Computed values

Formula & Symmetry & Case & Functional & Remark & Result & experiment \\
\hline
SiGe & Cm & - & PET-OMat-S (machine-learned potential) & - & formation energy 0.02 eV per atom & - \\
Bi1 O6 Pb2 Ta1 & Amm2 & +0.5% isotropic strain within the (001) plane & MACE-MPA-0 (machine-learned potential) & - & volume 17.6 Å³ per atom & - \\
Ga1 N2 Sb1 & P3m1 & - & PET-OMat-S (machine-learned potential) & without LO-TO splitting & highest zone-center phonon 624 cm⁻¹ & - \\
Cu2 O4 Sn1 Zn1 & P4mm & 3 GPa & PBE+D3(BJ) & - & volume 12.6 Å³ per atom & - \\
Ga1 Sb1 & - & - & DFT-LDA & - & bulk modulus 55 GPa & bulk modulus 56.1 GPa (4-coordinated) \\
Ta3Mo3C4 & P3m1 & - & DFT (PBEsol) & doubtful: it includes the strain energy of another functional's geometry & formation energy -0.34 eV per atom & - \\
Ge1 N4 Si2 & Cc & (001) in-plane biaxial strain of -2.25%, no out-of-plane cell relaxation & GFN1-xTB (tight binding) & doubtful & hole mass (harmonic mean over directions) 2.639 m_e & - \\
Br1 Hg1 & Fm-3m & - & DFT-LDA & - & formation energy -0.39 eV per atom & Hg2Br2 (I4/mmm): formation enthalpy -206.9 kJ/mol (298 K) \\
S1 Se7 Sn1 W3 & P3m1 & -0.8% isotropic strain within the (0001) plane & DFT (PBE) & - & density of states within about 0.4 eV of the Fermi level 0.167 states/eV per atom & - \\
4H-SrMnO3 & P63/mmc & +2.4% uniaxial strain along [1-100], other dimensions held & DFT (PBEsol) & not the ground state & largest spin moment on one atom 2.651 μB; energy relative to the unstrained cell 4.467 meV/atom; uniaxial stress, positive in tension 5.371 GPa & unstrained SrMnO3 (Pm-3m): ordered moment 2.6 μB (for Mn, 77 K, neutron diffraction) \\
PtWSe4 & P2/m & - & DFT-LDA & - & formation energy -0.15 eV per atom & - \\
BaSrTi2O6 & Fm-3m & - & DFT-LDA & - & volume 11.9 Å³ per atom & - \\
Au2 Pb1 & Fd-3m & - & DFT (PBEsol) & without LO-TO splitting & highest zone-center phonon 187 cm⁻¹ & - \\
Ca1 Fe1 O4 Pb2 & Pmmm & - & r2SCAN meta-GGA & - & density of states within about 0.2 eV of the Fermi level 0.157 states/eV per atom; spin polarisation near the Fermi level 3.81 %; largest spin moment on one atom 3.416 μB & - \\
cubic BaZrO3 & Pm-3m & +2.25% uniaxial strain along [001], other dimensions held & DFT (PBE) & - & electron effective mass 0.51 electron masses & - \\
VTaO4 & Pnc2 & - & HSE06 hybrid DFT & - & largest spin moment on one atom 1.533 μB & - \\
W2Mo5N7 & P-6m2 & -2.25% biaxial strain in the (0001) plane & DFT (PBE) & - & lattice constant a 2.810 Å; lattice constant c 20.37 Å; density 11.27 g/cm³; mean distance to the nearest neighbour 2.166 Å; shortest distance from Mo to its first shell of neighbours 2.168 Å; longest distance from Mo to its first shell of neighbours 2.223 Å & - \\
rhombohedral Sb & R-3m & uniaxial strain ∥ [11-20]: -2% & DFT (PBE) & - & lowest optical phonon at the zone centre (negative if imaginary) 104.9 cm⁻¹ & - \\
Gd2S2Se & Pnma & - & PBE+U & - & lattice constant a 7.653 Å; lattice constant b 3.996 Å; lattice constant c 15.53 Å & - \\
Fe2 Mn1 Ni9 & P-3m1 & - & r2SCAN meta-GGA & doubtful: it includes the strain energy of another functional's geometry & formation energy -0.16 eV per atom & - \\
Na1 Nb1 O9 V3 & Pmn2_1 & - & PBE+U & - & lattice constant a 3.860 Å; lattice constant b 6.357 Å; lattice constant c 14.99 Å & - \\
MoSi2-type Hf2Cu & I4/mmm & - & DFT (PBEsol) & - & formation energy -0.16 eV per atom & - \\
Ge1 Ni1 Si1 Ti1 & Pmn2_1 & - & LAK & - & density of states within about 0.2 eV of the Fermi level 0.284 states/eV per atom & - \\
H6 Li1 Sr1 Ti1 & F-43m & uniaxial strain ∥ [111]: -2% & AM05 & - & largest spin moment on one atom 0.779 μB & - \\